DFT results

Calculations on hexagonal MoReS₂Te₂ in P6̄m2 (at a pressure of 4.5 GPa) with rev-vdW-DF2 yield an average volume per atom of 20.4 Å³ per atom.

Calculations on monoclinic Mo₃Mn₃IrPt in Pm (+4.5% isotropic strain within the (001) plane) with DFT (LDA) yield an average volume per atom of 13.8 Å³ per atom.

Calculations on orthorhombic HfVSi₄ in Amm2 with SevenNet-0 (machine-learned potential) yield an average volume per atom of 14.8 Å³ per atom.

Calculations on monoclinic Cd₅S₄Se in Cm with DFT-PBEsol yield an average volume per atom of 25.5 Å³ per atom.

With rigid-ion Morse (force field), we obtain for ScAl3O6 in Cm (+1.2% biaxial strain in the (100) plane) an average volume per atom of 10.0 Å³ per atom.

With PBE+U, we obtain for rhombohedral Mg₃Co₃B₄O₁₂ in R3 an average volume per atom of 11.0 Å³ per atom.

With PET-MAD-S 1.6+D3(BJ) (machine-learned potential), we obtain for rhombohedral SbGaSe₂Te in R3m an average volume per atom of 26.1 Å³ per atom.

Calculations on wurtzite BP in P63mc with PET-OMat-S (machine-learned potential) yield an average volume per atom of 11.8 Å³ per atom. When BP (F-43m) is measured, the volume is 11.77 Å³/atom (diffraction).

With PET-OMat-S (machine-learned potential), we obtain for hexagonal PdNiSi in P6̄2m an average volume per atom of 12.7 Å³ per atom.

With DFT-PBEsol, we obtain for trigonal Cd₄HgS₅ in P3m1 an average volume per atom of 25.0 Å³ per atom.

With DFT-PBEsol, we obtain for tetragonal HfTiN₂ in P4/mmm an average volume per atom of 10.4 Å³ per atom.

Calculations on orthorhombic SnSi₂O₆ in C222 with DFT-r2SCAN yield an average volume per atom of 16.1 Å³ per atom.

Calculations on tetragonal YScN₂ in P4/mmm (-4.5% strain applied along the [100] axis) with DFT-PBE yield an average volume per atom of 12.9 Å³ per atom.

With DFT-PBE, we obtain for tetragonal Pr₃CrCu₂ in I4₁/amd an average volume per atom of 23.7 Å³ per atom.

With PET-MAD-S 1.6 (machine-learned potential), we obtain for tetragonal Cu₂CdTiTe₄ in I4̄2m an average volume per atom of 28.9 Å³ per atom.

Calculations on cubic Laves phase NbCo₂ with DFT-PBE yield an average volume per atom of 12.7 Å³ per atom. Experiment gives it a volume of 12.95 Å³/atom (diffraction).

With rev-vdW-DF2, we obtain for rhombohedral GeBiSbTe₄ in R3m (+2% isotropic strain within the (0001) plane) an average volume per atom of 32.5 Å³ per atom.

Calculations on MgZnSe2 in P4/mmm with PET-OMat-S (machine-learned potential) yield an average volume per atom of 20.2 Å³ per atom.

With PET-OMAD-S (machine-learned potential), we obtain for rhombohedral Ti₃HfCN₃ in R3m (+4.5% isotropic strain within the (0001) plane) an average volume per atom of 10.6 Å³ per atom.

With WC, we obtain for pyrite-type HInO₂ an average volume per atom of 9.5 Å³ per atom. Experimentally, HInO2 (Pmn21) has a volume of 9.80 Å³/atom (diffraction).

With PET-MAD-S 1.6 (machine-learned potential), we obtain for orthorhombic ScVGaAs in Pmn2₁ (at a pressure of 16 GPa) an average volume per atom of 14.7 Å³ per atom.

Calculations on WMoO6 in Imma with DFT-r2SCAN yield an average volume per atom of 14.1 Å³ per atom.

Calculations on trigonal VTaHfC₃ in P3m1 with DFT-PBEsol yield an average volume per atom of 10.6 Å³ per atom.

Calculations on trigonal GaAl₂Sb₃ in P3m1 with DFT-PBEsol yield an average volume per atom of 29.1 Å³ per atom.

Calculations on monoclinic GeSi₂O₆ in C2 (+0.5% isotropic strain within the (100) plane) with DFT-PBE yield an average volume per atom of 13.8 Å³ per atom.

With DFT (LDA), we obtain for HfZrN2 in P4/mmm (-3% biaxial strain in the (001) plane) an average volume per atom of 10.8 Å³ per atom.

With DFT-PBEsol, we obtain for cubic Rb₂CrF₆ in Fm3̄m (+2% isotropic strain within the (001) plane) an average volume per atom of 17.2 Å³ per atom. Measurements on unstrained Rb2CrF6 (Fm-3m) find a volume of 17.20 Å³/atom (diffraction).

With rev-vdW-DF2, we obtain for rhombohedral AlPSe₃ in R3̄ an average volume per atom of 22.5 Å³ per atom.

With Stillinger-Weber (force field), we obtain for Zn7S4Se3 in R3m (R3m order with 29% unlike pairs) an average volume per atom of 21.1 Å³ per atom.

With PET-OMat-S (machine-learned potential), we obtain for cubic RbGaO₂ in Fd3̄m (+1% isotropic strain within the (001) plane) an average volume per atom of 19.0 Å³ per atom.

Calculations on rhombohedral ZrRuN₂ in R3̄m (+3% strain applied along the [112̄0] axis) with optB88-vdW yield an average volume per atom of 10.9 Å³ per atom.

Calculations on monoclinic PtNiGeSi in P2₁/m with DFT-PBE yield an average volume per atom of 14.6 Å³ per atom.